ScSbSTe2 [R3m] by PBE+D3(BJ) -> atomic volume 26.5 Å^3/atom
orthorhombic ZrMg$_{14}$Li [Amm2, No. 38] by DFT (PBEsol) -> N(E) within ~0.4 eV of E$_F$ 0.502 states/eV per atom
Li4NH [I41/a] by DFT (PBE) -> hole conductivity effective mass (directional harmonic mean) 2.511 m_0
tetragonal ordered InP$_{0.8}$Sb$_{0.2}$ [I$\bar{4}$, No. 82] by DFT (PBEsol) -> computed bandgap energy 0.32 eV
orthorhombic TaLaO$_4$, at 6 GPa by PET-OMat-S (machine-learned potential) -> atomic volume 13.4 Å^3/atom [observed: TaLaO4 (Cmc21) at ambient pressure: volume 13.72 Å³/atom (diffraction)]
tetragonal Hf$_4$Co$_4$Si$_7$ [I4/mmm, No. 139] by DFT (PBE) -> atomic volume 13.9 Å^3/atom
rhombohedral Ni$_2$PtCo [R$\bar{3}$m, No. 166] by DFT (PBE) -> density 12.43 g/cm³, mean nearest-neighbor separation 2.504 Å, lattice constant a 2.623 Å, c-axis lattice parameter 24.97 Å, mean bond length between the Co site and its 12 nearest neighbours 2.544 Å
NbTi3Si8 [Pmm2] by PET-OMAD-S (machine-learned potential) -> bulk modulus 138 GPa
hexagonal Ga$_2$CuNaO$_4$ [P$\bar{6}$m2, No. 187] by MACE-MPA-0 (machine-learned potential) -> minimum optical phonon frequency ω$_{min}$ at the Γ point (imaginary modes negative) -120.6 cm⁻¹
In3Al3N4P2 [P3m1], on the lattice of In3Al3N4As2 by DFT (r2SCAN) -> mean nearest-neighbor separation 2.116 Å, mean bond length between the P site and its 4 nearest neighbours 2.349 Å
A-La$_2$O$_3$, biaxially strained by -1% in the (0001) plane by DFT (PBEsol) -> lattice strain perpendicular to the (0001) planes 1.289 %
orthorhombic TiHfN [Cmmm, No. 65], -3% equibiaxial strain in (100), other strain components zero by DFT (PBEsol) -> N(E) within ~0.2 eV of E$_F$ 0.424 states/eV per atom, energy relative to the unstrained structure 48.39 meV/atom, average in-plane stress (tensile positive) -19.87 GPa
InB2N3 [C2/m] by DFT (PBEsol) (remark: doubtful) -> lattice constant a 14.23 Å, c-axis lattice parameter 8.802 Å
triclinic ordered Na$_{0.4}$Li$_{0.6}$FeO$_2$ [P$\bar{1}$, No. 2] by PBE+U -> atomic volume 10.1 Å^3/atom
tetragonal Ni$_9$LaGe$_4$ [I4/mcm, No. 140] by DFT (PBE) -> lattice constant a 7.988 Å, c-axis lattice parameter 11.77 Å
SnO$_2$, two-dimensional (2D) nanosheet by HSE06@PBE -> computed bandgap energy 4.39 eV